monoclinic RhTeCl (C2/m), [001]–[010] shear strain: +1.2% by r2SCAN+rVV10 => hole effective mass (harmonic mean over directions) 1.340 m0
cubic PtRh₃Al₄ (Im-3m) by DFT (PBEsol) => density of states within about 0.2 eV of the Fermi energy 0.532 states/eV per atom
rhombohedral HfTiSnS₆ (R-3) by rev-vdW-DF2 => calculated bandgap 0.18 eV
monoclinic Sc₅HfN₆ (C2/m) by DFT (PBEsol) => density of states within about 0.4 eV of the Fermi energy 0.121 states/eV per atom
K2PdHg2Cl8 (C2/m) by r2SCAN+rVV10 => ρ 4.322 g/cm^3, avg. NN distance rNN 2.470 Å, unit-cell edge length a 11.17 Å, lattice constant b 6.619 Å, c lattice constant 9.493 Å, conventional unit cell angle β 107.9 deg
cubic PbF₄ (I-43m) by HSE06+D3 => ρ 6.497 g/cm^3 [expt.: PbF4 (I4/mmm): density 6.7 g/cm³]
tetragonal NbNi₂Al₃ (P4/mmm) by DFT (PBEsol) => density of states within about 0.2 eV of the Fermi energy 0.404 states/eV per atom, Voigt–Reuss–Hill shear modulus 81.06 GPa, Hill-averaged Young's modulus 209.2 GPa, elastic stiffness c11 259.4 GPa, elastic stiffness c12 107.5 GPa, elastic stiffness c13 138.6 GPa
InScS2 (P2) by HSE06 hybrid DFT => calculated lowest direct bandgap 0.312 eV
dimorphite (As₄S₃), at a pressure of 1.5 GPa by HSE06+D3 => atomic volume 24.6 Å3/atom [expt.: As4S3 (Pnma) at ambient pressure: volume 26.28 Å³/atom (diffraction)]
rhombohedral SnBi₂ZrO₆ (R3) by DFT (PBEsol) => atomic volume 15.0 Å3/atom
orthorhombic Rb₂SiSb₂ (Ibam), +1% (010) biaxial strain, out-of-plane dimension fixed by DD-r2SCANH => calculated lowest direct bandgap 1.776 eV
trigonal HgSbAs (P3m1) by DFT (PBEsol) => lowest zone-center optical phonon frequency (negative if imaginary) 69.99 cm^-1
A15 Mo₃Si by M11-L (remark: doubtful) => density of states within about 0.2 eV of the Fermi energy 0.464 states/eV per atom
Rb6Bi2SC4O16 (Fd-3) by DFT (PBEsol) => lowest zone-center optical phonon frequency (negative if imaginary) -172.7 cm^-1
tetragonal Cs₂MoBr₅I (I4mm), (001)-plane biaxial strain: -1.5% by HSE06 hybrid DFT (remark: doubtful: the run may have ended in a false, metastable or unconverged electronic or spin state) => calculated bandgap 0.00 eV
monoclinic VTaO₄ (P2/c) by DFT (PBEsol) => atomic volume 10.7 Å3/atom
Ba2CdSe3 (Pnma), on the lattice of Ba2CdS3 by LAK => calculated bandgap 2.40 eV
tetragonal Cs₂ScAlF₄Cl₄ (I4/mmm) by HSE06 hybrid DFT => calculated lowest direct bandgap 6.134 eV
tetragonal Ga₂BP₂As (I-4m2) by DFT (PBEsol) => calculated bandgap 0.30 eV
triclinic C₅H₅N₃Te (P-1) by r2SCAN+rVV10 => calculated bandgap 1.32 eV
rhombohedral AgNi₂IO₆ (R3) by DFT (PBEsol) (remark: not the ground state; doubtful: the run may have ended in a false, metastable or unconverged electronic or spin state) => elastic stiffness c44 20.47 GPa, highest spin magnetic moment among all atomic sites 1.536 Bohr magnetons
orthorhombic LaNiGaSi (Cmcm) by DFT (PBEsol) => Debye temperature derived from elastic moduli 360.7 K
LaRu2FeO6 (R3) by r2SCAN meta-GGA => unit-cell edge length a 5.413 Å, c lattice constant 13.77 Å, ρ 7.030 g/cm^3, avg. NN distance rNN 2.051 Å, shortest Fe nearest-neighbour distance 2.049 Å, distance from iron to the furthest atom in its first coordination sphere 2.146 Å
triclinic MnZnF₄ (P-1) by r2SCAN50 (remark: not the ground state) => net magnetization 0.83 Bohr magnetons per atom
tetragonal SnO (I4/m), (100)-plane biaxial strain: -2.4% by r2SCAN+rVV10 => c lattice constant 3.181 Å, ρ 5.395 g/cm^3, avg. NN distance rNN 2.105 Å, shortest O nearest-neighbour distance 2.102 Å, distance from oxygen to the furthest atom in its first coordination sphere 2.120 Å, lattice strain Δd/d0 of the (100) planes 2.389 % [expt.: unstrained SnO (tetragonal, PbO (red) type, P4/nmm): density 6.4 g/cm³ (X-ray)]
cubic BaGaO₃ (Pm-3m) by DFT-LDA => bulk modulus K 153 GPa
tetragonal Hf₂NbSb (P4/mmm) by r2SCAN meta-GGA => atomic volume 20.6 Å3/atom
orthorhombic Rh₆Zn₃Al₂Ga (Cmmm) by PET-OMat-S (machine-learned potential) => formation energy from the elements -0.72 eV atom⁻¹
rhombohedral Mg₃Sc₂O₆ (R3m), fixed Mg₃Ga₂O₆ cell by r2SCAN meta-GGA => hole effective mass (harmonic mean over directions) 1.347 m0
C7H3IN4 (P21), at 1.5 GPa by GLLB-SC => calculated lowest direct bandgap 3.681 eV
rhombohedral Fe₃Zn (R-3m), ↑↓↑↓ spin stacking of (11-20) planes by r2SCAN meta-GGA => net magnetization 0.00 Bohr magnetons per atom
rhombohedral Hf₂BiN (R3m) by RPA@r2SCAN => formation energy from the elements -0.81 eV atom⁻¹